First-principles data

crystal	space group	case	theory	remark	result	expt.
HfZrI8	P2	-	PBE+D3(BJ)	-	ΔEf -1.25 eV atom⁻¹	-
PbCaFeNbO6	F-43m, no. 216	-	AM05+U	-	highest spin moment of any atom 4.283 μ_B	-
ordered Ba0.5Sr0.5TiO3	Amm2, no. 38	-	rigid-ion Morse (force field)	doubtful	V/N 12.4 Å³/atom	-
In2GaN3	Cc	-	PBE	-	V/N 14.5 Å³/atom	-
ordered Hf0.5Zr0.5NiSn	R3m, no. 160	+4.5% equibiaxial strain in (11-20)	PBE	-	V/N 20.4 Å³/atom	-
KLaSn2O6	P4/mmm, no. 123	-	LDA	-	calculated minimum direct band gap 2.300 eV	-
ordered KTa0.5Nb0.5O3	Fm-3m, no. 225	-	WC	-	calculated VBM–CBM gap 1.75 eV	KTa0.5Nb0.5O3 (alloy): band gap 3.6 eV
ordered In0.4Ga0.6N	R-3m, no. 166	-	CHGNet 0.3.0 (machine-learned potential)	-	V/N 11.0 Å³/atom	-
ordered Hf0.5Zr0.5N	P4/nmm, no. 129	-2% equibiaxial strain in (001)	PBE	doubtful	elastic strain energy 19.96 meV atom⁻¹	-
K2TeOF4	Cmcm, no. 63	-	PBE	-	calculated minimum direct band gap 4.928 eV	-
NiO2	-	sheet, +3% biaxial strain in its plane	PW91	-	lowest zone-center optical phonon frequency (negative if imaginary) 459.6 cm^-1	-
Sn2Ge6Se5Te3	Pm	-	rVV10	-	ΔEf -0.23 eV atom⁻¹	-
ordered In0.5Ga0.25Al0.25N	Cm, no. 8	+2.25% strain along [100], no Poisson relaxation	HSE06@PBE	-	calculated VBM–CBM gap 1.59 eV	-
CaCdFe4O8	R3m, no. 160	cell parameters taken from CaZnFe4O8	PBE+U	-	net magnetization 0.71 μ_B/atom	-
Al3P2As	I-4m2, no. 119	-	optB88-vdW	doubtful	electron band mass 0.34 m₀	-
ordered AlTe0.5Se0.25S0.25	P3m1, no. 156	-	r²SCAN+D4	without LO-TO splitting	maximum zone-center phonon frequency (no LO-TO splitting) 457 cm^-1	-
Cs2PdI6	I4/mmm, no. 139	-	HSE03	-	calculated minimum direct band gap 1.351 eV	-
ScBi2GaO6	R3	on the lattice of ScBi2AlO6	PBEsol	doubtful	hole effective mass mh* harmonically averaged over directions 4.114 m₀	-
CuFeGe2O6	C222, no. 21	-	PBE+U	-	V/N 16.5 Å³/atom	-
InAlN2	Cm	+1.6% biaxial strain in the (001) plane	PBEsol	-	longest Al bond length in the first coordination shell 2.007 Å; strain along the (001) plane normal -1.359 %	-
ordered ScIn0.5Ga0.5O3	R32, no. 155	R32-ordered, unlike-pair fraction 100%	PBE	doubtful	hole effective mass mh* harmonically averaged over directions 2.190 m₀	-
KBaZrNbO6	F-43m	-	LDA	-	V/N 13.2 Å³/atom	-
Ir3Co7	P3m1, no. 156	pressurized to 2.5 GPa	PBEsol	doubtful: the run may have ended in a false, metastable or unconverged electronic or spin state	V/N 11.6 Å³/atom	-
Cd2ZnS2Se	P3m1, no. 156	uniaxial strain ∥ [11-20]: +3.6%	RPBE	-	calculated minimum direct band gap 1.000 eV	-
SnO	Pmn21	-	LDA	-	V/N 17.3 Å³/atom	SnO (P4/nmm): volume 17.48 Å³/atom (diffraction)
GeHfO4	P21/m, no. 11	uniaxial strain ∥ [100]: +1.5%	PBEsol	doubtful: the cell may not be fully relaxed	unit cell dimension b 3.892 Å; lattice parameter c 8.894 Å; density 4.929 g/cc; mean nearest-neighbor separation 1.830 Å; shortest O nearest-neighbour distance 1.736 Å; longest O bond length in the first coordination shell 2.111 Å	-
Sn2Ge5S7	C2/m, no. 12	-	PBEsol	-	V/N 20.4 Å³/atom	-
Bi2IBr	Cm	+3% shear strain between [100] and [010]	HSE06@PBE	-	calculated minimum direct band gap 0.824 eV	BiBr0.5I0.5 (alloy, C2/m): band gap 0.1 eV (77 K, laser ARPES on cleaved)
MoTa3Co8	P3m1, no. 156	-	MACE-MPA-0 (machine-learned potential)	without LO-TO splitting	maximum zone-center phonon frequency (no LO-TO splitting) 321 cm^-1	-
antifluorite distrontium silicide	-	-	SevenNet-l3i5 (machine-learned potential)	-	bulk modulus 29 GPa	-
ordered NbS1.5Te0.5	-	sheet	PBE	-	average DOS within approximately ±0.2 eV of the Fermi level 0.831 states/eV per atom	-
Ga3AsP2O12	C2, no. 5	-0.8% equibiaxial strain in (100)	r2SCAN	-	calculated VBM–CBM gap 4.66 eV	-